DFT results

HSE06 run on ordered CdSe0.5Te0.5 (space group P-4m2, No. 115), neutral V_Te, 32-atom supercell at +2% (001) epitaxial strain finished: calculated largest E_g near the Fermi energy = 1.818 eV, calculated E_gap (HOMO-LUMO) = 1.818 eV
PBE run on B2 FeAl, (110) face, 10.2 Å thin film finished: surface energy per unit area = 1.89 J/m²
rev-vdW-DF2 run on TaWS3Te (space group P3m1, No. 156), neutral V_W, 24-atom supercell, referenced to the pure elements finished: energy of formation = 3.07 eV
LDA run on Ti3CoPd2Ge3 (space group Amm2, No. 38) (remark: doubtful: it includes the strain energy of another functional's geometry) finished: alloy formation enthalpy from the P31m parent compounds TiPdGe and TiCoGe = 9.641 meV/atom
PBE+D3(BJ) run on Hf2ZrSe6 (space group P-3m1, No. 164), neutral Hf_Zr, 36-atom supercell, referenced to the pure elements finished: energy of formation = 0.02 eV
PBEsol run on zinc blende AlN finished: calculated energy band gap = 3.17 eV; vs measured: band gap 5.34 eV (zincblende)
rSCAN run on HfVSe4 (space group C2/m, No. 12), 2D sheet, number of layers: 2 finished: net spin moment = 0.19 μ_B/atom
PBE run on InScO3 (space group R32, No. 155), neutral V_Sc, supercell size: 40 atoms finished: total magnetization of the cell = 2.999 Bohr magnetons, maximum local spin moment = 0.397 Bohr magnetons
r2SCAN run on ZrVP (space group Pnma, No. 62), (001) face, 7.8 Å thin film (remark: doubtful: it includes the strain energy of another functional's geometry) finished: surface energy per unit area = 2.39 J/m²
PET-OMAD-S (machine-learned potential) run on GaAl2PAs2 (space group Imm2, No. 44), (010) face, 18.0 Å thin film finished: surface energy per unit area = 0.80 J/m²
PET-MAD-S 1.6 (machine-learned potential) run on ordered MgSe0.5S0.5 (space group Cm, No. 8) finished: enthalpy of formation = -1.57 eV per atom
LDA run on CdZn4Se5 (space group I-4m2), (100) surface, 4.1 Å film finished: E_vac − E_CBM = 3.54 eV
PBEsol run on ordered CuIn0.5Al0.5O2 (space group P-3m1, No. 164) finished: V/N = 11.7 Å³/atom
LDA run on ordered AlAs0.5Sb0.5 (space group R3m, No. 160), Cd_Al (next to 3 As and 1 Sb), 1 out of 14 finished: substitutional energy = 0.80 eV
PET-OMat-S+D3(BJ) (machine-learned potential) run on Cd6S3Te2Se (space group P31m, No. 157) finished: V/N = 28.8 Å³/atom
PBE run on Mo5Ge3 (space group I4/mcm, No. 140), As_Ge (next to 2 Ge and 8 Mo), 8.33% As doping finished: D(E) averaged from about 0.4 eV below to about 0.4 eV above E_F = 0.710 states/eV per atom
MACE-MPA-0 (machine-learned potential) run on ordered In0.5Ga0.5AlO3 (space group Cm, No. 8), neutral In_Al (6-fold site), 30-atom supercell, referenced to the pure elements finished: energy of formation = 3.32 eV
MACE-MPA-0 (machine-learned potential) run on akimotoite (MgSiO3) finished: enthalpy of formation = -2.86 eV per atom; vs measured: formation enthalpy -1509 kJ/mol, or -3.128 eV/atom (akimotoite, 298 K)
WC run on ordered Ta0.25Nb0.75S2 (space group Cmmm, No. 65), (100) face, 8.5 Å thin film finished: calculated energy band gap = 0.00 eV
PBE run on Sc2InN3 (space group C2/m, No. 12), (100) face, 9.5 Å thin film finished: valence band maximum below the vacuum level = 3.88 eV
PBE+D3 run on ordered Rb1.5K1.5AuO (space group P-4m2), neutral potassium antisite on the rubidium site (site 1 of 2), 30-atom cell, from the pure elements (remark: doubtful: it includes the strain energy of another functional's geometry) finished: energy of formation = -0.08 eV
LDA run on Ga3AlO6 (space group Cm), neutral Al-on-Ga antisite (site 1 of 3), 30-atom cell finished: calculated largest E_g near the Fermi energy = 2.424 eV, calculated E_gap (HOMO-LUMO) = 2.424 eV; vs measured: Al0.5Ga1.5O3 (alloy, monoclinic beta, C2/m): band gap 5.15 eV (film, XPS energy loss onset)
LDA run on 3R-MoSe2, 2D sheet, number of layers: 3 (remark: doubtful) finished: E_vac − E_CBM = 4.10 eV
PBE+D3(BJ) run on SnSSe (space group Cm) finished: avg. interlayer spacing = 5.927 Å
PBEsol run on Ca2Pd2Ge (space group Fdd2, No. 43), (100) face, 4.9 Å thin film finished: electron work function = 3.42 eV
LDA run on ordered Mg0.25Cd0.75O (space group Pm-3m, No. 221) finished: D(E) averaged from about 0.4 eV below to about 0.4 eV above E_F = 0.029 states/eV per atom
PBEsol run on Mg2Pb (space group P-3m1), (10-10) surface, 14.7 Å film finished: D(E) averaged from about 0.2 eV below to about 0.2 eV above E_F = 0.486 states/eV per atom
PBE0@PBE run on WMoSe2Te2 (space group Pm), sheet, 2 layers (remark: doubtful) finished: E_vac − E_CBM = 3.17 eV
WC run on Li9Bi2Sb (space group Immm, No. 71) (remark: doubtful) finished: electron band mass = 0.36 m_e
HSE06 run on BeCdZn2S4 (space group P3m1, No. 156), neutral Zn_Cd, supercell size: 32 atoms finished: calculated largest E_g near the Fermi energy = 3.175 eV, calculated E_gap (HOMO-LUMO) = 3.175 eV
r²SCAN+rVV10 run on Ge3Si (space group P63mc), (10-10) surface, 13.9 Å film, hydrogen-capped finished: E_vac − E_CBM = 3.70 eV
r2SCAN run on ScNbO4 (space group I41/a, No. 88), (001) face, 5.3 Å thin film finished: valence band maximum below the vacuum level = 7.43 eV